TiSnO4 [P2/c] by r2SCAN → density 5.79 g/cm³, energy above competing phases 21 meV/atom, cohesive energy 5.80 eV/atom
ScAsTe [P4/nmm] by PBEsol → resistivity at 300 K of a square wire 8 nm wide 42.5 μΩ cm
danburite (CaSi2B2O8) by PBE0 → volume 11 Å³ per atom; vs measured: volume 10.46 Å³/atom (diffraction)
Cs2O2 [Cmce] by r2SCAN → formation energy -1.1 eV per atom; vs measured: Cs2O2 (Immm): formation enthalpy -497.87 kJ/mol, or -1.29 eV/atom (298.15 K)
BaSn(BO3)2 [P312] by r2SCAN → volume 13 Å³ per atom
Sr2ZnAs2 [Pmmn] by HSE06 → theoretical band gap 0.8 eV
TaB2Se4 [P3m1] by r2SCAN → density 6.27 g/cm³, cohesive energy 4.85 eV/atom, states at Fermi level 0.19 per eV per atom
CsTiOF3 [P-62m] by r2SCAN+rVV10 → volume 17 Å³ per atom
ZrSiS [P4/nmm] by r2SCAN → mean ε2 of the transitions between bands from 800 to 2500 nm 10.8, mean absorption of a small sphere in water from 700 to 1350 nm 5.9 μm² per μm³, mean absorption of a small sphere in water from 400 to 700 nm 11.7 μm² per μm³
LiBe2GaS4 [I-42m] by HSE06 → theoretical band gap 4.3 eV
CuTh3PO5 [P3m1] by r2SCAN → energy above competing phases 141 meV/atom
NaBO2 [P63/m] by r2SCAN, of the electrons alone, at long wavelengths → refractive index 1.458, birefringence 0.123; vs measured: NaBO2 (R-3c): refractive index 1.57 (at 589 nm, middle principal value)
zeta-Fe2N-type V2C by r2SCAN → formation energy -0.6 eV per atom; vs measured: V2C (phase not stated): formation enthalpy -35.4 kcal/mol, or -0.512 eV/atom (298 K)
CaCuSiH [P-6m2] by r2SCAN → formation energy -0.3 eV per atom
K2NbO3(OH) [P21] by HSE06 → theoretical band gap 3.4 eV
SrCu [P63/mmc] by r2SCAN → phonon-limited resistivity at 300 K along the best direction in r2SCAN 11.55 μΩ cm